HSE06 run on MgHgZnS3 in P3m1, -0.8% biaxial strain in the (0001) plane finished: calculated Eg^dir = 1.984 eV
GFN1-xTB (tight binding) run on rhombohedral Al2PAs in #160, +0.5% biaxial strain in the (0001) plane finished: average volume per atom = 21.6 Å^3/atom
PBEsol run on cubic CaMgPt6O8 in #200, +3% biaxial strain in the (110) plane, other dimensions held finished: calculated electronic band gap = 0.00 eV
r2SCAN run on rhombohedral perovskite potassium metaniobate (remark: doubtful) finished: direction-averaged hole mass mh (harmonic mean) = 1.691 m0
PBE run on Co5Cu in P-6m2, +3% biaxial strain in the (0001) plane finished: calculated electronic band gap = 0.00 eV
MACE-MPA-0 (machine-learned potential) run on Rb4SeS4 in P-43m, +4.5% shear strain between [110] and [001] finished: strain energy = 1.174 meV per atom, shear stress τ = 0.208 GPa
PBEsol run on trigonal MgZnSe2 in #156 finished: direction-averaged hole mass mh (harmonic mean) = 0.342 m0, Hill shear modulus = 19.10 GPa, Young's modulus E in the Hill approximation = 51.33 GPa, stiffness matrix element C11 = 82.31 GPa, stiffness matrix element C12 = 43.15 GPa
WC run on tetragonal LuBiO3 in #140 (remark: doubtful: it includes the strain energy of another functional's geometry) finished: enthalpy of formation = -1.63 eV/atom
PBE+U run on SrPbHf2O6 in Pmm2 (remark: doubtful) finished: direction-averaged hole mass mh (harmonic mean) = 1.701 m0
SCAN run on InI in Fm-3m finished: calculated Eg^dir = 1.502 eV
r2SCAN run on trigonal ScY2Al3N6 in #156 finished: direction-averaged hole mass mh (harmonic mean) = 3.085 m0
r2SCAN run on hexagonal zirconium(IV) carbide in #194, at 10 GPa finished: N(EF) = 0.143 states/eV per atom
LDA (VWN) run on rhombohedral Al2NP in #166 finished: calculated electronic band gap = 0.00 eV
PBEsol run on NbWMo2 in Pm, +3% biaxial strain in the (001) plane finished: DOS within ~0.2 eV of EF = 0.447 states/eV per atom
RPBE+U run on zinc-blende copper monoiodide, -1% biaxial strain in the (111) plane finished: average volume per atom = 30.0 Å^3/atom [experimental value: unstrained CuI (F-43m): volume = 29.08 Å³/atom (diffraction)]
PBE run on cubic ZnNi2O4 in #227, spins alternating (001) planes finished: calculated electronic band gap = 0.00 eV